| Formula | Space group | System | lab value | Theory | Remark | Highest zone-center phonon frequency [cm-1] |
|---|---|---|---|---|---|---|
| Zr2CoIr3In2 | C222 | +3% biaxial strain in the (010) plane, other dimensions held | - | DFT-r2SCAN | without LO-TO splitting | 226 |
| FeRuZrSc | F$\bar{4}$3m | -2.25% biaxial strain in (001), no Poisson relaxation | - | DFT-PBEsol | without LO-TO splitting | 284 |
| scrutinyite (lead(IV) oxide) | - | [001]–[100] shear strain: +3.6% | unstrained PbO2 (P42/mnm): highest zone-centre phonon = 653 cm⁻¹ (Raman) | GAM | without LO-TO splitting | 550 |
| omega-titanium | - | uniaxially strained by +2.4% along [1$\bar{1}$00], zero transverse strain | - | GFN1-xTB (tight binding) | without LO-TO splitting | 268 |
| NaMgP | P4/nmm | - | - | DFT-PBEsol | without LO-TO splitting | 359 |
| RbNaZn2Sb2 | P-3m1 | - | - | PET-OMat-S (machine-learned potential) | without LO-TO splitting | 192 |
| zirconium monotelluride | P4/nmm | biaxially strained by -1.2% in the (001) plane | - | DFT (LDA) | without LO-TO splitting | 194 |
| Zn$_{3}$Cd$_{4}$S$_{6}$Se | R3m | at a pressure of 2 GPa | - | Stillinger-Weber (force field) | without LO-TO splitting | 460 |
| Al$_{2}$Fe$_{7}$ | P$\bar{3}$m1 | at a pressure of 3 GPa | - | CHGNet 0.3.0 (machine-learned potential) | without LO-TO splitting | 301 |
| CaRu2Al3 | P4/mmm | - | - | SevenNet-0 (machine-learned potential) | without LO-TO splitting | 357 |
| Al2InP3 | P6322 | -3.6% biaxial strain in the (10-10) plane | - | DFT-r2SCAN | without LO-TO splitting | 401 |
| ordered AlAs$_{0.5}$Sb$_{0.5}$ | P$\bar{4}$m2 | - | - | DFT-r2SCAN | without LO-TO splitting | 365 |
| SnPb$_{4}$Se$_{2}$Te$_{3}$ | R3m | biaxially strained by -3% in the (0001) plane | - | GFN1-xTB (tight binding) | without LO-TO splitting | 209 |
| ordered CuAl$_{0.5}$Ga$_{1.5}$O$_{4}$ | R$\bar{3}$m | - | - | DFT-r2SCAN | without LO-TO splitting | 709 |
| cesium silver bismuth chloride double perovskite | - | - | highest zone-centre phonon = 282 cm⁻¹ (powder, Raman) | r²SCAN+D3(BJ)-ATM | without LO-TO splitting | 282 |
| antiperovskite InLa$_{3}$O | Pm$\bar{3}$m | at a pressure of 1 GPa | - | DFT-PBEsol | without LO-TO splitting | 364 |
| InCuNiTi | F$\bar{4}$3m | - | - | DFT-HSE06 | without LO-TO splitting | 229 |
| PtLaI | P$\bar{3}$m1 | biaxially strained by +0.75% in the (0001) plane | - | MACE-MPA-0+D3(BJ) (machine-learned potential) | without LO-TO splitting | 159 |
| AlZn$_{2}$Ti | P4/mmm | - | - | PET-OMAD-S (machine-learned potential) | without LO-TO splitting | 330 |
| AgCa$_{2}$SrN | P4/mmm | - | - | DFT-PBEsol | without LO-TO splitting | 292 |
| MnP-type tungsten phosphide | - | biaxially strained by +3% in the (001) plane | - | DFT-HSE06 | without LO-TO splitting | 424 |
| ReBa$_{2}$H$_{7}$ | Cm | biaxially strained by +1.6% in the (001) plane | - | DFT-r2SCAN | without LO-TO splitting | 1986 |
| RbSbTe2 | R3m | - | - | DFT-PBEsol | without LO-TO splitting | 154 |
| ordered Hg$_{0.6}$Zn$_{0.4}$Se$_{0.2}$Te$_{0.8}$ | R3m | - | - | DFT-r2SCAN | without LO-TO splitting | 187 |
| ZnCaLiF$_{6}$ | P312 | keeping the LiSrZnF$_{6}$ lattice | - | PET-MAD-S 1.6 (machine-learned potential) | without LO-TO splitting | 419 |
| CoSF | P3m1 | keeping the IrSF lattice | - | rVV10 | without LO-TO splitting | 396 |
| Cu$_{3}$K$_{2}$CsAs$_{2}$ | R$\bar{3}$m | - | - | DFT-r2SCAN | without LO-TO splitting | 289 |
| Ga5NP4 | Imm2 | - | - | DFT-PBEsol | without LO-TO splitting | 571 |
| LiIn$_{4}$I$_{5}$ | R$\bar{3}$m | keeping the Ag$_{4}$LiI$_{5}$ lattice | - | DFT-r2SCAN | without LO-TO splitting | 272 |
| Mo$_{3}$Nb | Immm | - | - | DFT-r2SCAN | without LO-TO splitting | 268 |
| Mg2Cd3SeTe4 | R3m | +1.6% biaxial strain in the (10-10) plane | - | PET-MAD-S 1.6 (machine-learned potential) | without LO-TO splitting | 298 |
| WY$_{6}$O$_{12}$ | R$\bar{3}$ | biaxially strained by -3% in the (11$\bar{2}$0) plane | - | DFT-r2SCAN | without LO-TO splitting | 837 |